Calculated properties

- WMoS$_{2}$Se$_{2}$ (P3m1), (0001) biaxial strain, ε = -4.5%: GFN1-xTB (tight binding) (remark: doubtful: it relaxed to a cell whose proportions differ from the given one's by over 8%) average volume per atom 16.7 A^3/atom
- rock-salt ZrN (Fm-3m): rSCAN average volume per atom 12.0 A^3/atom; vs measured: volume = 11.99 Å³/atom (diffraction)
- RuSn$_{2}$ (I4/mcm), at 5 GPa: DFT-PBEsol average volume per atom 18.6 A^3/atom; vs measured: RuSn2 (I4/mcm) at ambient pressure: volume = 19.37 Å³/atom (diffraction)
- InGaAl2Sb4 (R3m): DFT-PBEsol average volume per atom 30.3 A^3/atom
- Heusler MnCo2Ga (Fm-3m): DFT-PBEsol average volume per atom 11.3 A^3/atom
- MnZnTe$_{2}$ (R-3m), +0.8% [0001] uniaxial strain: CHGNet 0.3.0 (machine-learned potential) average volume per atom 24.5 A^3/atom
- BaHfO$_{2}$F$_{2}$ (R3m): PET-OMAD-S (machine-learned potential) average volume per atom 14.3 A^3/atom
- antifluorite Be$_{2}$Si, (001) biaxial strain, ε = -0.5%: DFT (LDA) average volume per atom 11.7 A^3/atom
- Ga5P3As2 (R3m): GFN1-xTB (tight binding) average volume per atom 23.0 A^3/atom
- Ta$_{3}$Nb$_{3}$C$_{2}$N$_{4}$ (Cm): PET-MAD-S 1.6 (machine-learned potential) average volume per atom 10.8 A^3/atom
- ordered Zn$_{0.75}$Hg$_{0.25}$Te (P6$_{3}$mc): DFT-PBEsol average volume per atom 29.4 A^3/atom
- Ni$_{2}$InSb (Immm), at 6 GPa: PET-OMat-S (machine-learned potential) average volume per atom 15.5 A^3/atom
- strontium hafnium niobium oxide Sr₂HfNbO₆ (Pmmm): DFT-PBEsol average volume per atom 13.4 A^3/atom
- YSc$_{6}$N$_{7}$ (C2/m), (010) biaxial strain, ε = -1%: MACE-MPA-0+D3(BJ) (machine-learned potential) average volume per atom 11.5 A^3/atom
- Nb2S3Se (Pm): vdW-DF2 average volume per atom 22.4 A^3/atom
- CdZn$_{2}$O$_{3}$ (P6$_{3}$mc): PET-OMAD-S (machine-learned potential) average volume per atom 13.1 A^3/atom
- Cs2LiCoF6 (R-3m), -1% biaxial strain in the (0001) plane: DFT-PBEsol average volume per atom 15.3 A^3/atom
- NaNiMn$_{3}$O$_{8}$ (Cm): PBE+U average volume per atom 10.8 A^3/atom
- B11 TiAg: PET-MAD-S 1.6 (machine-learned potential) average volume per atom 17.2 A^3/atom; vs measured: TiAg (P4/mmm): volume = 17.17 Å³/atom (diffraction)
- Ti2N2O (Cmc21): MACE-MPA-0 (machine-learned potential) average volume per atom 16.9 A^3/atom
- Zr$_{3}$GeO$_{8}$ (I-42m), (001) biaxial strain, ε = +1.6%: DFT-PBE average volume per atom 11.4 A^3/atom; vs measured: unstrained Zr3GeO8 (I-42m): volume = 10.91 Å³/atom (diffraction)
- wurtzite BP (P6$_{3}$mc), (0001) biaxial strain, ε = -1%: DFT-PBE average volume per atom 11.5 A^3/atom; vs measured: unstrained BP (F-43m): volume = 11.77 Å³/atom (diffraction)
- Ti$_{2}$WGe$_{6}$ (C222): MACE-MPA-0 (machine-learned potential) average volume per atom 15.8 A^3/atom
- Zn$_{2}$InAlO$_{5}$ (P6$_{3}$/mmc), (0001) biaxial strain, ε = -1%: WC average volume per atom 11.3 A^3/atom